Computed values

vdW-DF-cx gives CaMnF6 (C2/m) a magnetic moment of 0.38 μB/atom.

vdW-DF-cx predicts that Ta4N3 (No. 69) has an average DOS within approximately ±0.4 eV of the Fermi level of 0.332 states/eV per atom.

HSE06 predicts that a S-for-C substitution in Y3SnC (No. 166) (1/7 substitution) has an average DOS within approximately ±0.4 eV of the Fermi level of 0.424 states/eV per atom.

SOGGA predicts that W substituting for Sc (next to 7 Cu, 6 Sc and 1 Zn) in Sc6Cu5Zn (Cmmm) (1 in 18) has an average DOS within approximately ±0.4 eV of the Fermi level of 0.907 states/eV per atom.

r2SCAN gives TiWRh3Co3 (No. 115) an average DOS within approximately ±0.4 eV of the Fermi level of 0.727 states/eV per atom.

HSE06 predicts that SrBi2S4 (No. 63) has a computed widest gap in the density of states around EF of 1.576 eV and a computed gap between the highest occupied and lowest unoccupied levels of 1.576 eV.

r2SCAN+rVV10 predicts that a N-for-O substitution (next to 1 V) in TaV3O10 (No. 115) (5% N doping) has a total spin magnetic moment of the cell of 1 μ_B and a max. atomic spin moment ms of 0.553 μ_B.

MS-PBEl predicts that a slab cut parallel to the (001) plane of Ti2Co (~10 Å thick ({100} of the parent cubic lattice), outermost Ti replaced by V) has a magnetic moment of 0.94 μB/atom.

PBEsol predicts that a Mo-for-Zr substitution (7-fold site) in Zr3CoSi3 (No. 12) (1/18 substitution) has an average DOS within approximately ±0.4 eV of the Fermi level of 0.555 states/eV per atom.

LDA+U gives a sheet of InCrS3 a VBM depth below vacuum of 6.47 eV.

PBEsol gives a neutral vacant Sb site (site 3 of 3) in In5AlSb6 (No. 115) (supercell size: 24 atoms, reference: pure elements) a ΔEf of 2.26 eV.

HISS gives neutral antisite Hf on the Sn sublattice in Hf6RhSn2 (No. 189) (supercell of 27 atoms) an average DOS within approximately ±0.4 eV of the Fermi level of 0.585 states/eV per atom.

PBEsol gives a neutral Ga-on-Te antisite (next to 1 Ga and 5 In) in In5Ga3Te8 (I4/mmm) (32-atom cell, from the pure elements) a ΔEf of 0.92 eV.

PBEsol gives an Au-for-Mg substitution in MgTi2Sn (No. 123) (1/8 substitution) an average DOS within approximately ±0.4 eV of the Fermi level of 1.017 states/eV per atom.

r2SCAN gives a Pb-for-Be substitution in zinc-blende beryllium telluride (1/27 substitution) a unit-cell parameter a of 5.721 Å, a mean distance between the dopant and its 4 nearest neighbours of 2.930 Å and a relative change in mean atomic volume of 3.360 %.

r2SCAN+SOC predicts that Pt5S4 (P21/c) has an average DOS within approximately ±0.4 eV of the Fermi level of 0.289 states/eV per atom.

r2SCAN gives Hg substituting for Ga (site 1 of 5) in InGa7Sb8 (Pmm2) (1 in 14) a unit-cell parameter a of 4.363 Å, a lattice parameter b of 8.765 Å, a unit-cell parameter c of 12.48 Å, a mean distance between the dopant and its 4 nearest neighbours of 2.775 Å and a relative change in mean atomic volume of 0.785 %.

PBEsol gives LaTlSSe (R3m) a compression modulus of 41 GPa.

r2SCAN predicts that a neutral vacant Na site in Rb2NaP (No. 194) (supercell of 32 atoms) has an average outward breathing displacement of the defect's nearest neighbours of 0.174 Å and a largest displacement magnitude among host-lattice atoms of 0.252 Å.

r2SCAN+D3(BJ)-ATM gives the Rh6CuAl5(010) surface (No. 65) (slab thickness = 18.8 Å) an electron work function of 4.85 eV.

PBEsol predicts that Sc4TaN5 (Immm) has a volume per atom of 10.9 Å³ per atom.

HSE06 predicts that the neutral Li self-interstitial in Li2NiCuO4 (No. 10) (supercell size: 32 atoms, reference: pure elements) (remark: doubtful: it includes the strain energy of another functional's geometry) has a ΔEf of -1.62 eV.

PBEsol gives Sr3SeTeS (No. 12) (remark: doubtful: it relaxed to a cell whose proportions differ from the given one's by over 8%) an electron effective mass m* of 0.36 m_0.

HSE06 predicts that the IrCo5(10-10) surface (No. 189) (slab thickness = 3.8 Å) (remark: doubtful: it includes the strain energy of another functional's geometry) has a surface energy σ of 1.47 J/m².

PBEsol gives HfTiGe2O8 (No. 44) a volume per atom of 10.5 Å³ per atom.

r2SCAN predicts that Cu2RhSe4 (No. 10) has a unit-cell parameter a of 5.993 Å, a lattice parameter b of 3.836 Å, a unit-cell parameter c of 6.375 Å, a density ρ of 6.758 g/cc, a mean nearest-neighbor separation of 2.386 Å and a conventional unit-cell parameter β of 113.8 deg.

SevenNet-0 (machine-learned potential) gives Co2Ag3Cu (No. 156) a frequency of the lowest Γ-point optical mode (negative values denote imaginary frequencies) of 34.48 cm-1.

r2SCAN gives the CoPt2Cu4(100) surface (No. 71) (slab thickness = 4.0 Å) an average DOS within approximately ±0.2 eV of the Fermi level of 0.478 states/eV per atom, a spin polarization around the Fermi energy of -34.54 % and a max. atomic spin moment ms of 2.197 μ_B.

MACE-MPA-0 (machine-learned potential) gives C substituting for N (site 2 of 3) in Hf3Zr4N7 (R3) (1 in 14) a substitution energy of 1.21 eV.

HSE06 predicts that VW2 (No. 139) (remark: doubtful: it includes the strain energy of another functional's geometry) has an E_form of -0.11 eV per atom.

r2SCAN+D3(BJ) gives W2Mo3S10 (Cm) an average spacing between neighboring layers of 6.165 Å.

r2SCANh gives ZnIn2S4 (zinc indium sulfide) (No. 8) a computed VBM–CBM gap of 1.07 eV. In experiments on ZnIn2S4 (hexagonal layered, P63mc), the band gap is 2.29 eV (powder, UV-Vis diffuse reflectance).